First-principles data

Task: estimate the PBEsol result for wurtzite CdSe (space group P63mc) (+1.5% uniaxial strain along [0001]).
Answer: average volume per atom 28.2 Å³ per atom
As measured, unstrained CdSe (P63mc) has a volume of 28.05 Å³/atom (diffraction).

Task: estimate the PBEsol result for trigonal CoPd (space group P3m1, trigonal) (-0.75% [1-100] uniaxial strain).
Answer: magnetic moment per atom 1.07 μB/atom
In the lab, unstrained CoPd (phase not stated) shows a saturation moment per atom of 1.16 μB.

Task: estimate the PBEsol result for gamma-molybdenum monocarbide (space group P-6m2, hexagonal).
Answer: density of states within about 0.2 eV of the Fermi energy 0.207 states/eV per atom and average electron speed at the Fermi level 5.790 10⁵ m/s

Task: estimate the PBEsol result for rhombohedral CoNiAl<sub>3</sub> (space group R3m, rhombohedral) (under biaxial strain of -2% in the (0001) plane).
Answer: strain component in the direction normal to (0001) 2.293 %

Q: What does PBE give for rutile palladium(IV) oxide (at 4 gigapascals)?
A: The calculated band gap is 0.00 eV.

Q: What does revPBE give for CuNbS3 (space group R3c)?
A: The calculated E<sub>g</sub> (direct) is 0.319 eV.

Task: estimate the PBE result for tetragonal RbBr<sub>2</sub>F (space group P4/mmm, tetragonal).
Answer: formation enthalpy -1.42 eV/atom

Task: estimate the PBE+D3(BJ) result for trigonal InGa<sub>3</sub>Se<sub>3</sub>S (space group P3m1, trigonal) ((0001) plane strained biaxially by +2.25%, remaining dimensions unchanged).
Answer: calculated band gap 0.38 eV

Task: estimate the PBEsol+D3(BJ) result for orthorhombic In<sub>2</sub>AlPAs<sub>2</sub> (space group Imm2, orthorhombic).
Answer: average volume per atom 25.1 Å³ per atom

Task: estimate the rev-vdW-DF2 result for hexagonal TiReS<sub>4</sub> (space group P-6m2, hexagonal) (at 2 gigapascals).
Answer: density of states within about 0.2 eV of the Fermi energy 0.761 states/eV per atom

Task: estimate the PET-OMat-S (machine-learned potential) result for orthorhombic Hf<sub>3</sub>Nb<sub>4</sub> (space group Fmm2, orthorhombic).
Answer: average volume per atom 19.9 Å³ per atom

Task: estimate the AM05 result for cubic niobium mononitride.
Answer: average volume per atom 10.4 Å³ per atom
In the lab, it shows a volume of 10.57 Å³/atom (diffraction).

Task: estimate the LDA result for D022 VNi3 (space group I4/mmm) (at 16 GPa).
Answer: average volume per atom 9.9 Å³ per atom
Experimentally, VNi3 (I4/mmm) at ambient pressure has a volume of 11.31 Å³/atom (diffraction).

Task: estimate the LDA result for a free-standing 2D crystal of AgCrP<sub>2</sub>Se<sub>6</sub> (in-plane uniaxial ε = +1.2%, ⊥ shortest lattice translation).
Answer: ionization potential (IP) 5.45 eV

Task: estimate the LDA result for a sheet of Hf2TeSeS2.
Answer: directionally averaged hole effective mass (harmonic mean) 0.196 m_e

Q: What does EAM (force field) give for orthorhombic TaW (space group Cmme, orthorhombic) (under biaxial strain of -1% in the (100) plane)?
A: The average volume per atom is 16.7 Å³ per atom.

Task: estimate the PET-OMat-S (machine-learned potential) result for In2CuSn (space group P4/mmm).
Answer: bulk modulus 50 GPa

Task: estimate the Stillinger-Weber (force field) result for Zn5STe4 (space group R3m).
Answer: bulk modulus 69 GPa

Q: What does HSE06@PBE give for α-trisilicon tetranitride (space group P31c, trigonal) (+2.4% [0001] uniaxial strain)?
A: The calculated E<sub>g</sub> (direct) is 6.356 eV.
In the lab, unstrained Si3N4 (P31c) shows an optical gap of 5.6 eV (powder, diffuse reflectance edge).

Q: What does PET-OMat-S (machine-learned potential) give for trigonal Pb<sub>3</sub>CGe<sub>2</sub> (space group P3m1, trigonal)?
A: The Hill-averaged shear modulus G<sub>H</sub> is 17.19 GPa, the VRH Young's modulus is 45.38 GPa, the c<sub>11</sub> is 63.24 GPa, the c<sub>12</sub> is 31.54 GPa, the c<sub>13</sub> is 27.33 GPa and the c<sub>33</sub> is 79.88 GPa.

Task: estimate the GLLB-SC result for SrZnSe2 (space group P3m1) (at 0.5 GPa).
Answer: directionally averaged hole effective mass (harmonic mean) 0.759 m_e

Q: What does r2SCAN+rVV10 give for hexagonal manganese monosulfide (space group P6<sub>3</sub>/mmc, hexagonal) (at 3 gigapascals)?
A: The magnetic moment per atom is 0.00 μB/atom.

Task: estimate the revPBE result for cubic GaNi<sub>2</sub>Al (space group Fm-3m, cubic).
Answer: calculated band gap 0.00 eV

Q: What does r2SCAN give for triclinic Na<sub>11</sub>Li<sub>3</sub>Ni<sub>2</sub>O<sub>9</sub> (space group P1, triclinic)?
A: The magnetic moment per atom is 0.16 μB/atom.

Task: estimate the PBE+U result for Li8Eu7Sn10 (space group Cmmm).
Answer: highest spin moment of any atom 6.750 Bohr magnetons

Q: What does PET-MAD-S 1.6 (machine-learned potential) give for tetragonal Ga<sub>4</sub>AlP<sub>5</sub> (space group I-4m2, tetragonal)?
A: The average volume per atom is 20.3 Å³ per atom.

Task: estimate the PBE+D3 result for Sn2GeSi (space group P-4m2) (+1% biaxial strain in the (001) plane, other dimensions held).
Answer: strain energy E<sub>s</sub> 1.975 meV per atom and mean in-plane stress σ<sub>∥</sub> (positive = tensile) 1.117 GPa

Task: estimate the PBEsol result for orthorhombic MgMnF<sub>4</sub> (space group Cmmm, orthorhombic) (remark: doubtful).
Answer: directionally averaged hole effective mass (harmonic mean) 3.567 m_e

Task: estimate the PBE result for rutile ZnF2 (space group P42/mnm) (+1.5% shear strain between [001] and [100]).
Answer: static dielectric constant κ 8.6

Task: estimate the rSCAN result for monoclinic ZrNbNi<sub>2</sub> (space group Pm, monoclinic).
Answer: density of states within about 0.2 eV of the Fermi energy 1.012 states/eV per atom and average electron speed at the Fermi level 1.959 10⁵ m/s

Q: What does Stillinger-Weber (force field) give for hexagonal zinc(II) sulfide (space group P6<sub>3</sub>mc, hexagonal) (under biaxial strain of +1.5% in the (0001) plane)?
A: The average volume per atom is 20.0 Å³ per atom.
As measured, unstrained ZnS (8-layer polytype, P63mc) has a volume of 19.71 Å³/atom (diffraction).

Task: estimate the PBE+D2 result for monoclinic nickel thiophosphate (space group C2/m, monoclinic).
Answer: magnetic moment per atom 0.00 μB/atom